Calculated properties

When In2Ga2AsP3 in P3m1 is calculated with DFT-r2SCAN, the volume is 23.6 Å³ per atom.

When tetragonal MgBe$_{2}$ZnSe$_{4}$ in P$\bar{4}$2m, tetragonal is calculated with PET-OMat-S (machine-learned potential), the volume is 21.1 Å³ per atom.

We ran PET-MAD-S 1.6 (machine-learned potential) on tetragonal CdPbN$_{2}$ in I$\bar{4}$2d, tetragonal and found that its volume is 17.1 Å³ per atom.

We ran DFT (LDA) on WCoPt in Imm2 (-2% uniaxial strain along [010]) and found that its volume is 13.2 Å³ per atom.

We ran DFT (LDA) on trigonal K$_{3}$H$_{2}$F in P$\bar{3}$m1, trigonal and found that its volume is 18.7 Å³ per atom.

In the lab, ScSe (Fm-3m) shows a volume of 20.09 Å³/atom (diffraction). We ran DFT-PBEsol on cubic ScSe in F$\bar{4}$3m, cubic and found that its volume is 26.5 Å³ per atom.

When rhombohedral AgTaCl$_{6}$ in R$\bar{3}$, rhombohedral (pressurized to 0.5 GPa) is calculated with DFT-PBEsol, the volume is 23.5 Å³ per atom.

In the lab, unstrained Ta2O5 (Pmmm) shows a volume of 12.73 Å³/atom (diffraction). When orthorhombic Ta$_{2}$O$_{5}$ in Pmmn, orthorhombic (uniaxially strained by -2% along [001]) is calculated with DFT-PBEsol, the volume is 13.6 Å³ per atom.

Experiment gives unstrained Nb3Au (Pm-3n) a volume of 17.73 Å³/atom (diffraction). We ran DFT-PBEsol on A15 Nb$_{3}$Au (+3% (111) biaxial strain) and found that its volume is 17.7 Å³ per atom.

When hexagonal YAl$_{2}$ in P6/mmm, hexagonal (-2% (0001) biaxial strain) is calculated with MS-B86bl, the volume is 20.9 Å³ per atom.

We ran DFT-PBEsol on NaAg5Po2F2 in I4/mmm and found that its volume is 19.7 Å³ per atom.

When orthorhombic Ti$_{2}$VMoN$_{2}$ in Imm2, orthorhombic (uniaxially strained by -1% along [001]) is calculated with r2SCAN+rVV10, the volume is 11.7 Å³ per atom.

We ran DFT-HSE06 on Ti2PdRhZn2In2 in P-4m2 and found that its volume is 16.1 Å³ per atom.

We ran DFT-r2SCAN on MoP2 in Fd-3m and found that its volume is 46.3 Å³ per atom.

When cubic Ba$_{2}$AlTaO$_{6}$ in Fm$\bar{3}$m, cubic is calculated with HSEsol, the volume is 12.3 Å³ per atom.

When cubic Ti$_{6}$ZnSn in Pm$\bar{3}$, cubic is calculated with SCAN, the volume is 16.8 Å³ per atom.

We ran WC on SrMg4Sc in F-43m (+2.4% uniaxial strain along [110]) and found that its volume is 26.6 Å³ per atom.

We ran DFT-r2SCAN on W3VN4 in P3m1 (remark: doubtful) and found that its volume is 11.5 Å³ per atom.

When AuB in P4/nmm is calculated with AM05, the volume is 12.0 Å³ per atom.

We ran MS-B86bl on tetragonal CdPdAu$_{6}$ in I4/mmm, tetragonal and found that its volume is 17.0 Å³ per atom.

We ran HISS on orthorhombic Ga$_{2}$Al$_{2}$P$_{3}$Sb in Cmm2, orthorhombic and found that its volume is 22.1 Å³ per atom.

We ran DFT-r2SCAN on trigonal Cd$_{5}$HgS$_{4}$Te$_{2}$ in P3m1, trigonal and found that its volume is 28.6 Å³ per atom.

We ran PET-OMat-S (machine-learned potential) on Zn3InAlSeS5 in R3 and found that its volume is 22.7 Å³ per atom.

In the lab, unstrained AgZnPO4 (P21/c) shows a volume of 14.08 Å³/atom (296 K, diffraction). We ran r2SCAN+D3(BJ) on tetragonal AgZnPO$_{4}$ in I$\bar{4}$, tetragonal (-0.8% (001) biaxial strain) and found that its volume is 14.0 Å³ per atom.